First-principles data

With WC, we obtain for Al5NbTi6 in No. 65 an atomic volume of 16.2 A^3/atom.

With AM05, we obtain for AlRe5 in No. 65 an atomic volume of 14.4 A^3/atom.

Calculations on rhombohedral BiFeO3 in R3c with HSE yield an atomic volume of 12.6 A^3/atom. When it is measured, the volume is 12.47 Å³/atom (295 K, diffraction).

Calculations on Co5Pd in No. 123 (under biaxial strain of +3% in the (110) plane) with SevenNet-l3i5 (machine-learned potential) yield an atomic volume of 12.0 A^3/atom.

Calculations on Al2Ir in No. 225 (-2% strain applied along the [111] axis) with CHGNet 0.3.0 (machine-learned potential) yield an atomic volume of 17.2 A^3/atom.

With PET-OMAD-S (machine-learned potential), we obtain for cubic double perovskite AlNbO6Sr2 an atomic volume of 11.7 A^3/atom.

With rev-vdW-DF2, we obtain for ordered NiSe1.5S0.5 in No. 12 (under biaxial strain of -0.75% in the (010) plane) an atomic volume of 17.0 A^3/atom.

With MACE-MPA-0 (machine-learned potential), we obtain for ZrSe in P-62m an atomic volume of 22.8 A^3/atom.

Calculations on Fe2CoNi5 in Pmmm (-1.2% uniaxial strain along [001]) with MEAM (force field) yield an atomic volume of 11.2 A^3/atom.

Calculations on ordered Sn0.4375Ge0.4375Si0.125 in No. 156 (under biaxial strain of -3% in the (10-10) plane) with PET-MAD-S 1.6 (machine-learned potential) yield an atomic volume of 26.8 A^3/atom.

Calculations on Hf3ZrCu4 in P4/mmm with r²SCAN (remark: doubtful) yield an atomic volume of 16.8 A^3/atom.

With MACE-MPA-0 (machine-learned potential), we obtain for antiperovskite Ca3OSn (+1.5% strain applied along the [111] axis) an atomic volume of 23.3 A^3/atom. Measurements on unstrained Ca3OSn (Pm-3m) find a volume of 22.59 Å³/atom (diffraction).

Calculations on Cd2Hg2S3Se in No. 6 with PET-MAD-S 1.6 (machine-learned potential) yield an atomic volume of 26.6 A^3/atom.

With rMS-RPBEl, we obtain for BaPb2Te3 in P-3m1 (+0.5% biaxial strain in the (0001) plane) an atomic volume of 38.4 A^3/atom.

Calculations on Ta3Pt4Cu in Pmmm with GGA-PBEsol yield an atomic volume of 15.3 A^3/atom.

Calculations on As2Ca2O10U in No. 12 with PBEsol+U yield an atomic volume of 13.8 A^3/atom.

With Tersoff (force field), we obtain for high cristobalite (O2Si) (+4.5% strain applied along the [111] axis) an atomic volume of 18.5 A^3/atom. Experiment gives unstrained O2Si (Fd-3m) a volume of 15.04 Å³/atom (diffraction).

Calculations on Co6NbNi5 in No. 65 with GGA-PBEsol yield an atomic volume of 11.0 A^3/atom.

With r²SCAN, we obtain for AlLaZr2 in No. 63 an atomic volume of 26.4 A^3/atom.

With r2SCAN+D3(BJ)-ATM, we obtain for CuGaPtSc in No. 216 an atomic volume of 15.2 A^3/atom.

With GGA-PBEsol, we obtain for chalcopyrite CuGaS2 an atomic volume of 18.2 A^3/atom. Measurements on CuGaS2 (I-42d) find a volume of 18.75 Å³/atom (diffraction).

Calculations on Hf3LiPtZr3 in No. 146 with PET-OMat-S (machine-learned potential) yield an atomic volume of 20.5 A^3/atom.

With r²SCAN, we obtain for CCa2IrZn in No. 123 (under 20 GPa) an atomic volume of 16.5 A^3/atom.

With r²SCAN, we obtain for Mo6Nb in No. 69 an atomic volume of 15.9 A^3/atom.